DFT results

With r2SCAN, we obtain for CoAu5 (space group Cmmm) (remark: not the ground state) a DOS near EF (about ±0.2 eV) of 0.314 states/eV per atom, a spin polarization near EF of -19.19 % and a maximum local spin moment of 2.060 Bohr magnetons. With PBEsol, we obtain for SrAgBi (space group I41md) (at a pressure of 4 GPa) a V/N of 28.1 Å^3/atom. Experiment gives SrAgBi (P63/mmc) at ambient pressure a volume of 29.10 Å³/atom (diffraction). With r2SCAN, we obtain for Hf3TiPd2 (space group P4mm) (biaxial ε∥ = -1.6%, (001) plane) a lattice parameter a of 3.171 Å, a c of 10.95 Å, a ρ of 12.00 g cm⁻³, a ⟨dNN⟩ of 2.829 Å, a minimum distance from Hf to its nearest neighbors of 2.866 Å and a largest Hf–ligand distance in the first coordination shell of 3.610 Å. With mBEEF, we obtain for TaNiGe2 (space group P4/mmm) a V/N of 14.1 Å^3/atom. With LDA, we obtain for Sc2CuRh3Si4 (space group C222) (remark: doubtful: it includes the strain energy of another functional's geometry) an alloy formation enthalpy from the I4/mmm parent compounds ScRh2Si2 and ScCu2Si2 of 19.36 meV/atom. With rSCAN, we obtain for Ti5Ir (space group P4/mmm) (remark: doubtful: it includes the strain energy of another functional's geometry) a formation enthalpy of -0.33 eV/atom. Calculations on Mg3Hf2TiIr3Al3 (space group Imm2) with PBEsol (remark: doubtful) yield a hole eff. mass (directional harmonic avg.) of 0.690 m_e. With LDA, we obtain for InSi2HS (space group P3m1) a V/N of 20.0 Å^3/atom. With HSE06, we obtain for Ta3PtN (space group Pm-3m) (on the lattice of V3PtN) (remark: without LO-TO splitting) a highest optical phonon frequency at Γ of 955 cm⁻¹. With HSE06, we obtain for Ge2C (space group I-4m2) a minimum optical phonon frequency ω_min at the Γ point (imaginary modes negative) of 101.6 cm⁻¹. Calculations on Ag2ZnPbTe4 (space group I-4) with SevenNet-0 (machine-learned potential) yield a formation enthalpy of -0.22 eV/atom. With LDA, we obtain for Ba2LaRuO6 (space group R-3) (biaxial ε∥ = -0.75%, (0001) plane) (remark: not the ground state) a net spin moment of 0.29 Bohr magnetons per atom.